Nb<sub>12</sub>VO<sub>12</sub> in Im-3m, cubic by r2SCAN meta-GGA → bulk modulus 236 GPa
Ti3AuSb5 in Pmmn by r2SCAN+rVV10 → volume 21.1 Å³/atom
orthorhombic germanium selenide by HSE06 hybrid DFT → theoretical band gap 1.10 eV; vs measured: band gap 1.0 eV (single crystal, optical absorption)
MnOs2O6 in C2/m, (111) surface by r2SCAN meta-GGA → surface energy 1.67 J/m2
Ag2BiGeO5 in P-1 by r2SCAN+rVV10 → volume 13.8 Å³/atom
CoSnGe in Pc, monoclinic by r2SCAN meta-GGA → formation energy 0.03 eV/atom
cubic perovskite strontium cobaltite in Pm-3m, cubic by r2SCAN meta-GGA → density 5.88 g/cm³, energy above competing phases 95 meV/atom, cohesive energy 4.95 eV/atom, states at Fermi level 0.52 per eV per atom; vs measured: density 5.605 g/cm³ (perovskite, from unit-cell volume)
SrPrCuSe<sub>3</sub> in Pnma, orthorhombic by r2SCAN+rVV10 → density 5.71 g/cm³, energy above competing phases -11 meV/atom
B-Ta2O5 in C2/c, no spin by r2SCAN+rVV10 → volume 11.8 Å³/atom; vs measured: Ta2O5 (Pmmm): volume 12.73 Å³/atom (diffraction)
CuFeO3 in P63/mmc by r2SCAN+U, by a search for non-collinear orders → net moment with spins free to turn 0.33 μB per formula unit
Ir<sub>4</sub>Ge<sub>3</sub> in P2<sub>1</sub>/m, monoclinic by r2SCAN meta-GGA → volume 15.6 Å³/atom
Ru<sub>2</sub>OsO<sub>6</sub> in P4<sub>2</sub>/mnm, tetragonal by r2SCAN meta-GGA → bulk modulus 272 GPa